* Ag2CuTaTe4 [P-42m]: r2SCAN+D3(BJ)-ATM average volume per atom 30 Å³ per atom
* TiSiC2 [P-4m2, tetragonal], at p = 4.5 GPa: DFT-LDA average volume per atom 11 Å³ per atom
* In3AlAs2Sb2 [P3m1, trigonal], at p = 6 GPa: r2SCAN+D3(BJ) (remark: doubtful: the gap is so narrow that the bands may be crossed or inverted) calculated E_g^dir 0.096 eV
* trigonal selenium, shear strain of +2.25% between the [0001] and [1-100] directions: r2SCAN+D3(BJ) (remark: without LO-TO splitting) ω_max(Γ) 234 cm⁻¹; vs measured: unstrained Se (trigonal, P3121): highest zone-centre phonon = 233 cm⁻¹ (vibrational spectroscopy)
* Li2Se [Fdd2]: RS-DDH calculated E_g^dir 4.347 eV
* Ag3Sn [Pm-3m, cubic]: PET-OMAD-S (machine-learned potential) incompressibility 109 GPa
* LiAgGa2Te4 [I-42m, tetragonal]: BEEF-vdW (remark: doubtful: the gap is so narrow that the bands may be inverted) directionally averaged hole effective mass (harmonic mean) 0.181 m0
* Ti3MoW2Ge2Si [Amm2]: WC electronic DOS in a window of about ±0.4 eV centered on the Fermi energy 0.762 states/eV per atom